DFT results

AuNi4Tb (space group F-43m); GGA-PBEsol; lattice parameter a 6.850 Å; D_calc 12.21 g/cm3; mean NN distance 2.553 Å; vs measured: a = 7.074 Å (MgSnCu4 type, X-ray powder diffraction)
TaNbInC (space group P-3m1); GGA-PBEsol; lattice parameter a 3.148 Å; lattice parameter c 14.34 Å; D_calc 10.81 g/cm3; mean NN distance 2.380 Å
Ni12PtFeCo4 (space group P-1), -2% uniaxial strain along [100]; GGA-PBEsol; lattice parameter a 4.214 Å; unit cell dimension b 6.576 Å; lattice parameter c 7.475 Å; D_calc 10.31 g/cm3; mean NN distance 2.427 Å; minimum first-shell distance around Ni 2.418 Å
Au2V (space group Cmcm); GGA-PBEsol; lattice parameter a 8.417 Å; unit cell dimension b 4.779 Å; lattice parameter c 4.779 Å; D_calc 15.37 g/cm3; mean NN distance 2.748 Å; minimum first-shell distance around Au 2.745 Å; vs measured: a = 8.482, b = 4.81, c = 4.684 Å (diffraction, on the paper's own axes)
Zn4Cd4Se7Te (space group P3m1); HSE; lattice parameter a 4.208 Å; lattice parameter c 27.88 Å; D_calc 5.405 g/cm3; mean NN distance 2.546 Å; minimum first-shell distance around Zn 2.466 Å; maximum first-shell bond length around zinc 2.541 Å
Ta2Li2SeS3 (space group P3m1); GGA-PBEsol; lattice parameter a 3.350 Å; lattice parameter c 13.04 Å; D_calc 7.223 g/cm3; mean NN distance 2.502 Å
BaBiO3 (space group Pm-3m), at 3 GPa; GGA-PBEsol; lattice parameter a 4.328 Å; D_calc 8.074 g/cm3; change in cell volume -2.433 %; vs measured: BaBiO3 (orthorhombic) at ambient pressure: density = 7.88 g/cm³
Al6Fe5 (space group Immm), -1% biaxial strain in the (010) plane; GGA-PBEsol; lattice parameter a 3.951 Å; unit cell dimension b 5.960 Å; lattice parameter c 11.71 Å; D_calc 5.312 g/cm3; mean NN distance 2.429 Å; minimum first-shell distance around Al 2.410 Å